Simulation summary

Formula, Symmetry, System, Theory, Volume [Å³/atom], expt.
SrHg4Ge3, P4/mmm, -, MACE-MPA-0 (machine-learned potential), 25.6, -
CeNiHg, P-62m, -, PBEsol, 19.7, -
ScZrRuIn, P4mm, -, PBEsol, 18.9, -
hcp tin, -, -, GFN1-xTB (tight binding), 20.1, Sn (I41/amd): volume = 27.05 Å³/atom (diffraction)
TaMo7, P4/mmm, -2.4% [110] uniaxial strain, SevenNet-0 (machine-learned potential), 16.1, -
SiGe2N4, P21/m, -, PBEsol, 11.7, -
CdSn3Se4, R-3m, -, r²SCAN, 26.2, -
W3ReS8, P-6m2, +1.5% biaxial strain in the (0001) plane, rev-vdW-DF2, 18.3, -
Au2RuBr6, R-3, -, LDA, 23.6, -
BaSrO2, P4/mmm, -, OFR2, 18.9, -
Ca2SnO4, Pbam, -1.5% biaxial strain in the (010) plane, PBEsol+D3(BJ), 12.6, unstrained Ca2SnO4 (Pbam): volume = 13.02 Å³/atom (diffraction)
C5H8F4N2O, C2/c, at a pressure of 0.5 GPa, rVV10, 8.4, "C5H8F4N2O (C2/c) at ambient pressure: volume = 9.04 Å³/atom (93 K, diffraction)"